Computed values

According to r2SCAN+D3(BJ), C₂₅H₂₀BrNO₃ (P1) (at a pressure of 1.5 GPa) (remark: doubtful: the cell isn't fully relaxed) has a volume per atom of 9 Å³/atom. Experiment gives C25H20BrNO3 (P1) at ambient pressure a volume of 10.47 Å³/atom (123 K, diffraction).

At the MS1 level, BNZr₂ (Cmcm) shows a volume per atom of 13 Å³/atom.

At the DFT (r2SCAN) level, manganese gallium selenide (I-4) shows a volume per atom of 25 Å³/atom. As measured, it has a volume of 24.76 Å³/atom (diffraction).

At the r2SCAN+SOC level, Ag₆AlZr (P4/mmm) shows a volume per atom of 18 Å³/atom.

At the rev-vdW-DF2 level, InPtTi₆ (Pm-3) (at a pressure of 1.5 GPa) shows a volume per atom of 17 Å³/atom.

According to rev-vdW-DF2, niobium pentachloride (P6₃/mmc) (remark: doubtful: two programs disagree under rev-vdW-DF2) has a volume per atom of 31 Å³/atom. Measurements on NbCl5 (C2/m) find a volume of 26.88 Å³/atom (diffraction).

At the MACE-MPA-0+D3(BJ) (machine-learned potential) level, PbLaPSe (R3m) shows a volume per atom of 28 Å³/atom.

According to SevenNet-l3i5 (machine-learned potential), perovskite potassium nickel trifluoride (Pm-3m) has a volume per atom of 14 Å³/atom.